Simulation summary

PET-OMat-S (machine-learned potential) run on N4Ti3Zr [#166], (0001) plane strained biaxially by +1.5% finished: V/N = 10.4 Å³/atom
DFT (LDA) run on MnFe [P4/mmm], -1.5% biaxial strain in the (100) plane (remark: doubtful) finished: V/N = 9.7 Å³/atom
revPBE run on alpha-alane (aluminum hydride), (10-10) plane strained biaxially by -2.25% finished: V/N = 8.4 Å³/atom [experiment: unstrained AlH3 (Pnnm): volume = 9.52 Å³/atom (293 K, diffraction)]
DFT-PBEsol run on Ge3Pt4Si [#6] finished: V/N = 15.9 Å³/atom
DFT-PBE run on ε-tantalum nitride [#189], (10-10) plane strained biaxially by +0.75% finished: V/N = 11.7 Å³/atom [experiment: unstrained TaN (P-62m): volume = 11.34 Å³/atom (diffraction)]
PBE+D3(BJ) run on CuO2Sn [#74] finished: V/N = 16.6 Å³/atom
DFT-r2SCAN run on MoNbPt2 [#6], (001) plane strained biaxially by -2% finished: V/N = 15.7 Å³/atom
rev-vdW-DF2 run on Ba2S6TiZr [#164], (11-20) plane strained biaxially by -2.4% finished: V/N = 23.5 Å³/atom
DFT-PBE run on BInNP [#156] finished: V/N = 14.1 Å³/atom
PET-OMat-S (machine-learned potential) run on CdHgTe2 [P4/mmm], +1.5% uniaxial strain along [001] finished: V/N = 29.2 Å³/atom
DFT (LDA) run on HfO8Ti2V [#3], -2% strain applied along the [010] axis finished: V/N = 11.5 Å³/atom
DFT-PBEsol run on Cd4HgSe2Te3 [Imm2], +0.5% biaxial strain in the (100) plane finished: V/N = 32.0 Å³/atom
GFN1-xTB (tight binding) run on 2H-silver finished: V/N = 18.9 Å³/atom [experiment: volume = 17.81 Å³/atom (diffraction)]
DFT-PBEsol run on hcp nickel [#194], spin-unpolarized finished: V/N = 10.4 Å³/atom [experiment: Ni (Fm-3m): volume = 10.94 Å³/atom (293 K, diffraction)]
DFT-PBEsol run on GeSi14Sn [#111] finished: V/N = 20.9 Å³/atom
AM05 run on Ti2SiGe [Immm] finished: V/N = 14.8 Å³/atom
SevenNet-0 (machine-learned potential) run on NbTa3 [P4/mmm] finished: V/N = 18.3 Å³/atom
PET-OMAD-S (machine-learned potential) run on Al2B3N4P [#8] finished: V/N = 8.7 Å³/atom
DFT-PBE run on anti-NiAs-type niobium nitride, +2% strain applied along the [0001] axis finished: V/N = 10.8 Å³/atom [experiment: unstrained NbN (P63/mmc): volume = 10.55 Å³/atom (diffraction)]
rigid-ion Morse (force field) run on MgO5Zn4 [#166] finished: V/N = 9.1 Å³/atom
EAM (force field) run on AgMo3 [#123] (remark: doubtful: it relaxed to a cell whose proportions differ from the given one's by over 8%) finished: V/N = 16.2 Å³/atom
DFT-PBEsol run on CdMnTe2 [#160] (remark: not the ground state) finished: V/N = 32.4 Å³/atom
DFT (LDA) run on MnMoO4 (manganese molybdate) [#65], (010) plane strained biaxially by +0.5% finished: V/N = 9.8 Å³/atom [experiment: unstrained MnMoO4 (C2/m): volume = 14.23 Å³/atom (diffraction)]
DFT-PBEsol run on RuSi2 [#225] finished: V/N = 14.9 Å³/atom